Calculated properties

Measurements on unstrained SiC (α (6H), P63mc) find a density of 3.2 g/cm³. Measurements on unstrained SiC (α, P63mc) find a = 3.08, c = 15.1 Å (298 K). When 6H-SiC (P63mc) (+0.5% biaxial strain in the (10-10) plane) is calculated with r2SCAN, the lattice constant c is 15.18 Å, the density is 3.195 g/cm³, the mean distance to the nearest neighbour is 1.887 Å, the shortest distance from Si to its first shell of neighbours is 1.886 Å, the longest distance from Si to its first shell of neighbours is 1.902 Å and the strain normal to the (10-10) plane is -0.150 %. When silver tetrathiotungstate (I4̄2m) (+1% axial strain in the [100] direction) is calculated with r2SCAN+rVV10, the lattice constant c is 9.539 Å, the density is 5.210 g/cm³, the mean distance to the nearest neighbour is 2.319 Å, the shortest distance from S to its first shell of neighbours is 2.237 Å, the longest distance from S to its first shell of neighbours is 2.531 Å and the mean transverse strain is -0.340 %. In the lab, HfSiO4 (zircon-type tetragonal, I41/amd) shows a = 6.572, c = 5.963 Å (earlier structure determination). In the lab, unstrained HfSiO4 (hafnon (zircon type), I41/amd) shows a density of 6.97 g/cm³. We ran r2SCAN on hafnium(IV) silicate (I4₁/amd) (+2% isotropic strain within the (100) plane) and found that its lattice constant c is 6.091 Å, its density is 6.744 g/cm³, its mean distance to the nearest neighbour is 1.714 Å, its shortest distance from Si to its first shell of neighbours is 1.635 Å, its longest distance from Si to its first shell of neighbours is 1.638 Å and its strain normal to the (100) plane is -0.988 %. Measurements on unstrained Al4SiC4 (hexagonal, P63mc) find a density of 3.03 g/cm³. Measurements on unstrained Al4SiC4 (hexagonal, Al/Si disordered on 2a sites, P63mc) find a = 3.275, c = 21.708 Å (300 K, neutron powder diffraction). We ran r2SCAN on hexagonal Al₄SiC₄ (+0.75% axial strain in the [112̄0] direction) and found that its lattice constant c is 21.67 Å, its density is 3.019 g/cm³, its mean distance to the nearest neighbour is 1.937 Å, its shortest distance from Al to its first shell of neighbours is 1.909 Å and its mean transverse strain is -0.148 %. When Ba₂OsBiO₆ (barium osmium bismuth oxide) (R3̄) (+0.75% axial strain in the [11̄00] direction) is calculated with HSE06 (remark: not the ground state), the lattice constant c is 14.60 Å, the density is 8.362 g/cm³, the mean distance to the nearest neighbour is 2.155 Å, the shortest distance from Ba to its first shell of neighbours is 2.741 Å, the longest distance from Ba to its first shell of neighbours is 3.166 Å and the mean transverse strain is -0.301 %. We ran r2SCAN on Ta₅Fe intermetallic (P4/mmm) (+1.2% isotropic strain within the (100) plane) and found that its lattice constant c is 9.975 Å, its density is 15.59 g/cm³, its mean distance to the nearest neighbour is 2.782 Å, its shortest distance from Ta to its first shell of neighbours is 2.719 Å, its longest distance from Ta to its first shell of neighbours is 3.483 Å and its strain normal to the (100) plane is -1.269 %. When SeP2O6F2 (P-3) is calculated with HSE06+D3 (remark: doubtful: two programs disagree under rVV10), the lattice constant c is 6.835 Å. We ran r2SCAN on chalcopyrite Ga₀.₅Al₀.₅N (+2.4% isotropic strain within the (100) plane) and found that its lattice constant c is 9.090 Å, its density is 4.651 g/cm³, its mean distance to the nearest neighbour is 1.918 Å, its shortest distance from Al to its first shell of neighbours is 1.900 Å, its longest distance from Al to its first shell of neighbours is 1.901 Å and its strain normal to the (100) plane is -2.677 %. We ran r2SCAN+rVV10 on W₂TiMoTe₈ (tungsten titanium molybdenum telluride) (P6̄m2) (-1.5% axial strain in the [112̄0] direction) and found that its lattice constant c is 28.33 Å, its density is 8.159 g/cm³, its mean distance to the nearest neighbour is 2.726 Å, its shortest distance from Te to its first shell of neighbours is 2.721 Å, its longest distance from Te to its first shell of neighbours is 2.753 Å and its mean transverse strain is 0.337 %. We ran PBEsol on LaAuZn₂Ga intermetallic (F222) and found that its lattice constant c is 10.41 Å, its density is 9.109 g/cm³, its mean distance to the nearest neighbour is 2.657 Å and its mean distance from Ga to its 4 nearest neighbours is 2.576 Å. We ran r2SCAN+rVV10 on AlS (R-3m) (remark: doubtful: two programs disagree under rev-vdW-DF2) and found that its lattice constant c is 23.73 Å. We ran HSE06 on LiAuH2 (R-3m) (-1% uniaxial strain along [11-20]) and found that its lattice constant c is 14.38 Å, its density is 7.947 g/cm³, its mean distance to the nearest neighbour is 1.735 Å, its shortest distance from H to its first shell of neighbours is 1.647 Å, its longest distance from H to its first shell of neighbours is 1.647 Å and its mean transverse strain is 0.227 %.